{"compound": "FeCo8S8", "space_group": "Fm-3m", "method": "GGA-PBEsol", "atomic volume [Å³ per atom]": 13}
{"compound": "As1 Ga5 N3 P1", "space_group": "Cm", "method": "PET-MAD-S 1.6 (machine-learned potential)", "atomic volume [Å³ per atom]": 15}
{"compound": "ordered Cd₀.₅Zn₀.₅O(112̄0) surface", "space_group": "R3m", "system": "6.9-Å-thick slab", "method": "GGA-PBEsol", "γ_surf [J m-2]": 0.9}
{"compound": "β-tin(IV) nitride", "expt.": "Sn3N4 (Fd-3m): bulk modulus 158 GPa (powder, high-pressure X-ray diffraction in argon)", "method": "GGA-PBEsol", "bulk modulus B_0 [GPa]": 116}
{"compound": "wurtzite aluminium phosphide(101̄0) surface", "space_group": "P6₃mc", "system": "10.0-Å-thick slab", "method": "GGA-PBE", "remark": "doubtful: it includes the strain energy of another functional's geometry", "γ_surf [J m-2]": 0.8}
{"compound": "Re1 Si1 Ti1(101̄0) surface", "space_group": "P6̄2m", "system": "19.5-Å-thick slab", "method": "GGA-PBEsol", "γ_surf [J m-2]": 3.0}
{"compound": "Mo1 Pt1(100) surface", "space_group": "Pmma", "system": "4.5-Å-thick slab", "method": "PET-MAD-S 1.6 (machine-learned potential)", "γ_surf [J m-2]": 2.3}
{"compound": "Ir1 Sb1 Te1", "space_group": "Pca2₁", "method": "GGA-PBE", "remark": "doubtful: it includes the strain energy of another functional's geometry", "formation energy per atom [eV/atom]": -0.4}
{"compound": "MnP-type nickel monosilicide(001) surface", "space_group": "Pnma", "system": "5.6-Å-thick slab", "method": "GGA-PBE", "N(E) within ~0.2 eV of E_F [states/eV per atom]": 0.638}
{"compound": "Ti2N2O", "space_group": "Cmc21", "system": "(110) surface, 15.6 Å film", "method": "GGA-PBE", "remark": "doubtful: the cells may differ in a second way, such as a distortion that only some of them made, so their differences needn't come from the stated change", "electron affinity (EA) [eV]": 2.8}
{"compound": "metallic rhodium", "space_group": "P6₃/mmc", "system": "point defect Oᵢ⁰, 36-atom supercell, referenced to the pure elements", "method": "MACE-MPA-0 (machine-learned potential)", "formation energy E_f [eV]": 1.8}
{"compound": "akimotoite (magnesium metasilicate)", "system": "(112̄0) facet, 9.4-Å-thick slab", "expt.": "bulk MgSiO3 (enstatite, Pbca): band gap 8.8 eV (300 K, normal-incidence specular reflectance)", "method": "HSEsol", "calculated lowest direct bandgap [eV]": 5.491}
{"compound": "Ag2 Sc1(110) surface", "space_group": "I4/mmm", "system": "12.6-Å-thick slab", "method": "r²SCAN", "remark": "doubtful: it includes the strain energy of another functional's geometry", "γ_surf [J m-2]": 1.2}
{"compound": "Al7 In2 Ni6", "space_group": "R3", "method": "GGA-PBE", "ρ_calc [g cm⁻³]": 5.758, "mean nearest-neighbour distance [Å]": 2.462, "cell parameter a [Å]": 7.109, "c [Å]": 15.23, "average distance between In and its 6 nearest neighbours [Å]": 2.659, "average distance between Al and its 6 nearest neighbours [Å]": 2.541}
{"compound": "C2 Hf1 Ta1", "space_group": "P4/mmm", "system": "point defect F_C (next to 2 Hf and 4 Ta), on 1 of 16 sublattice sites", "method": "r²SCAN", "N(E) within ~0.4 eV of E_F [states/eV per atom]": 0.267}
{"compound": "P4Se5S", "space_group": "Cm", "method": "PBEsol+D3(BJ)", "remark": "doubtful: it includes the strain energy of another functional's geometry", "excess enthalpy over a mechanical mixture of C2/m P₂Se₃ and C2/m P₂S₃ [meV/atom]": 7.371}
{"compound": "alpha-cristobalite-like CO2", "space_group": "P41212", "system": "(001) surface, 9.9 Å film", "method": "MACE-MPA-0 (machine-learned potential)", "γ_surf [J m-2]": -0.4}
{"compound": "S2 Se3 Te1 Zn6", "space_group": "P3m1", "system": "point defect V_Se⁰ (site 1 of 3), cell size N_atoms = 36", "method": "HSE06@PBE", "calculated widest gap in the density of states around E_F [eV]": 1.149, "calculated occupied-unoccupied gap [eV]": 1.149}
{"compound": "InAlP2", "space_group": "R3m", "system": "(11-20) surface, 8.0 Å film", "method": "r²SCAN", "γ_surf [J m-2]": 0.8}
{"compound": "pyrite-type platinum diarsenide", "system": "point defect Rh_Pt, on 1 of 8 sublattice sites", "method": "r²SCAN+rVV10", "remark": "doubtful: it includes the strain energy of another functional's geometry", "energy of substitution [eV]": 0.4}
{"compound": "barium disilicide(110) surface", "space_group": "I4₁/amd", "system": "6.6-Å-thick slab", "method": "GGA-PBE", "N(E) within ~0.2 eV of E_F [states/eV per atom]": 0.441}
{"compound": "Pb1 Se1 Sn1 Te1(112̄0) surface", "space_group": "R3m", "system": "4.4-Å-thick slab", "method": "GGA-PBEsol", "mean nearest-neighbour distance [Å]": 2.809, "extent of the slab's atomic coordinates along the surface normal [Å]": 2.208, "minimum distance between any two atoms [Å]": 2.728}
{"compound": "Ag1 Zr1", "space_group": "R3̄m", "system": "point defect Ag_Zr⁰, Zr-rich case, periodic cell with 32 atoms", "method": "PET-MAD-S 1.6 (machine-learned potential)", "formation energy E_f [eV]": -0.7}
{"compound": "SiC", "space_group": "P3m1", "system": "N substituting for C (site 2 of 5), 1 in 20", "expt.": "undoped SiC (α, P63mc): band gap 3.02 eV (indirect)", "method": "HSE", "calculated widest gap in the density of states around E_F [eV]": 1.838, "calculated occupied-unoccupied gap [eV]": 0.000}
{"compound": "Co3 Fe1 Mn2 P3", "space_group": "Amm2", "method": "LDA", "remark": "doubtful: it includes the strain energy of another functional's geometry", "excess enthalpy over a mechanical mixture of P6̄2m MnCoP and P6̄2m FeCoP [meV/atom]": -3.248}
{"compound": "TiPtSiGe", "space_group": "Pmn21", "system": "(100) surface, 5.5 Å film", "method": "GGA-PBE", "N(E) within ~0.2 eV of E_F [states/eV per atom]": 0.829}
{"compound": "4H-gold(0001) surface", "space_group": "P6₃/mmc", "system": "11.9-Å-thick slab", "method": "GGA-PBEsol", "N(E) within ~0.2 eV of E_F [states/eV per atom]": 0.323}
{"compound": "As1 O8 P1 Sc2", "space_group": "I4̄m2", "system": "point defect P_As⁰, cell size N_atoms = 48", "method": "GGA-PBE", "average outward breathing displacement of the defect's nearest neighbours [Å]": -0.144, "maximum host-atom displacement [Å]": 0.156}
{"compound": "ordered Cd₀.₅Hg₀.₅Se₀.₅Te₀.₅(112̄0) surface", "space_group": "R3m", "system": "8.9-Å-thick slab", "method": "rev-vdW-DF2", "remark": "doubtful: it includes the strain energy of another functional's geometry", "γ_surf [J m-2]": 0.3}
{"compound": "C2 Ge1 Pb3", "space_group": "C222₁", "method": "r²SCAN", "N(E) within ~0.4 eV of E_F [states/eV per atom]": 0.140}
{"compound": "HgZn3S4", "space_group": "Cm", "system": "(010) surface, 9.8 Å film", "method": "PET-OMat-S (machine-learned potential)", "γ_surf [J m-2]": 0.3}
{"compound": "hafnium nitride chloride", "space_group": "Pmmn", "system": "2D slab, 2-layer", "method": "PBE+D3(BJ)", "electron affinity (EA) [eV]": 4.0}